| crystal | symmetry | system | theory | remark | result | expt. |
|---|---|---|---|---|---|---|
| Sr$_{3}$Hf$_{3}$Sb$_{2}$P$_{4}$ | #2 | - | r2SCAN | - | density 6.425 g/cm³; average distance from each atom to its closest neighbor 2.769 Å; a-axis lattice constant 6.988 Å; cell length b 7.023 Å; unit-cell edge length c 7.432 Å; ⟨d$_{NN}$⟩ (Sr site, 6-fold coordination) 3.124 Å | - |
| SrPdZn | #187 | - | r2SCAN | - | bulk resistivity × MFP, basal plane 12.93 10⁻¹⁶ Ω m²; c-axis resistivity scaling figure of merit (ρ$_{0λ}$) 21.34 10⁻¹⁶ Ω m² | - |
| ScAu$_{4}$ | #87 | +0.8% uniaxial strain parallel to [110] | HSE06 | - | cell volume per atom 17.8 Å^3/atom | - |
| InGa$_{2}$B$_{2}$As$_{5}$ | #44 | - | r2SCAN | - | directional harmonic mean hole mass ⟨1/m$_{h}$*⟩⁻¹ 0.136 mₑ; maximum zone-centre phonon frequency ω$_{max}$ of the modelled cell 588.3 1/cm; energy relative to the composition-weighted average of InGa$_{4}$As$_{5}$ and InB$_{4}$As$_{5}$ in their Imm2 forms 68.60 meV/atom | - |
| Mn3N | P6322 | - | r2SCAN | not the ground state | electronic density of states near the Fermi level (within about 0.2 eV) 0.379 states/eV per atom; spin polarisation in the vicinity of the Fermi level 10.40 %; max. atomic spin moment m$_{s}$ 2.998 Bohr magnetons | - |
| IrSnTe4 | P-1 | - | LDA | - | electronic density of states near the Fermi level (within about 0.4 eV) 0.417 states/eV per atom | - |
| In$_{6}$AlAs$_{6}$Sb | #160 | using the In$_{6}$AlP$_{6}$Sb cell parameters | PBEsol | without LO-TO splitting | highest phonon wavenumber at q = 0 (without LO–TO splitting) 375 1/cm | - |
| 4H-gold | #194 | - | r2SCAN | without LO-TO splitting | highest phonon wavenumber at q = 0 (without LO–TO splitting) 143 1/cm | - |
| Rb4SSe | P4/mmm | +1% biaxial strain in the (001) plane, other dimensions held | HSE06 | - | theoretical electronic band gap 2.74 eV | - |
| MgLaYAl | #216 | - | r2SCAN | - | room-temperature resistivity 60.8 μΩ-cm | - |
| LaHgAsO | P4/nmm | - | SevenNet-0 (machine-learned potential) | - | cell volume per atom 22.0 Å^3/atom | - |
| LiZn2InSe4 | I-42m | - | HSE06 | - | theoretical min. direct gap 2.433 eV | - |
| ScPt$_{2}$Ga | #123 | - | r2SCAN | - | electronic density of states near the Fermi level (within about 0.2 eV) 0.324 states/eV per atom; average electron speed at the Fermi level 7.276 10⁵ m/s; Drude plasma energy ħω_p averaged over directions 5.576 eV; basal-plane Drude plasma energy ħω_p 6.758 eV; Drude ħω_p (c-axis component) 1.393 eV; product of resistivity and electron mean free path, averaged over directions 12.72 10⁻¹⁶ Ω m² | - |
| Ba$_{4}$As$_{2}$HBr | #166 | biaxially strained by +3% in the (0001) plane | r2SCAN | - | cell volume per atom 35.5 Å^3/atom | - |
| K$_{2}$BaO$_{2}$ | #164 | - | MACE-MPA-0 (machine-learned potential) | - | lowest optical-branch frequency at the BZ center (negative for an imaginary mode) 58.33 1/cm | - |
| Ba2C | P4/nmm | - | PBEsol | doubtful | average distance from each atom to its closest neighbor 2.559 Å | - |
| K$_{2}$LiIrCl$_{6}$ | #87 | using the Rb$_{2}$LiIrCl$_{6}$ cell parameters | LDA | - | theoretical min. direct gap 1.412 eV | - |
| FeGe2 | I4/mcm | at 9 GPa | PBEsol | - | lowest optical-branch frequency at the BZ center (negative for an imaginary mode) 159.8 1/cm | - |
| Rh2Ni4AlGe5 | I4/mmm | - | r2SCAN | - | cell volume per atom 12.9 Å^3/atom | - |
| Cu2CaSiS3Se | Cm | - | PBEsol | - | m$_{e}$* 0.30 mₑ | - |
| AlB2-type hafnium diboride | #191 | - | LDA | - | electronic density of states near the Fermi level (within about 0.4 eV) 0.101 states/eV per atom | - |
| BaSr$_{2}$Sc$_{4}$O$_{9}$ | #166 | - | HSE06 | doubtful: the cell and its end members may not have kept one structure | energy relative to the composition-weighted average of Ba$_{3}$Sc$_{4}$O$_{9}$ and Sr$_{3}$Sc$_{4}$O$_{9}$ in their R$\bar{3}$m forms -7.577 meV/atom | - |
| AgAuZnGeSe$_{4}$ | #82 | - | HSE06 | - | m$_{e}$* 0.08 mₑ | - |
| FrAu$_{3}$S$_{2}$ | #164 | - | HSE06+BSE | - | n$_{BSE}$(589 nm) 2.668 | - |
| rubidium lithium molybdate (RbLiMoO$_{4}$) | #82 | - | AM05 | without LO-TO splitting | highest phonon wavenumber at q = 0 (without LO–TO splitting) 913 1/cm | - |
| tungsten(VI) oxide (WO$_{3}$) | #221 | biaxially strained by +1.2% in the (111) plane | PBEsol | - | cell volume per atom 13.9 Å^3/atom | unstrained WO3 (P21/c): volume = 13.22 Å³/atom (diffraction) |
| BaSrTiS$_{4}$ | #11 | - | PBEsol | - | ΔE$_{f}$ -1.86 eV/atom | - |
| Ti$_{8}$Fe$_{2}$ZnCd | #139 | -0.75% uniaxial strain parallel to [001] | PBEsol | without LO-TO splitting | highest phonon wavenumber at q = 0 (without LO–TO splitting) 342 1/cm | - |
| ordered Sn$_{0.3}$Si$_{0.7}$ | #44 | - | PBEsol | without LO-TO splitting | highest phonon wavenumber at q = 0 (without LO–TO splitting) 464 1/cm | - |
| Hg$_{2}$Al | #65 | - | r2SCAN+D3(BJ)-ATM | - | ΔE$_{f}$ 0.23 eV/atom | - |
| Cu$_{2}$NiSiO$_{4}$ | #10 | - | PET-OMat-S (machine-learned potential) | - | incompressibility 169 GPa | - |
| Sc$_{3}$Ru$_{2}$Pt | #123 | - | r2SCAN | - | density 8.839 g/cm³; average distance from each atom to its closest neighbor 2.762 Å; a-axis lattice constant 3.238 Å; unit-cell edge length c 9.536 Å; ⟨d$_{NN}$⟩ (Pt site, 14-fold coordination) 2.993 Å | - |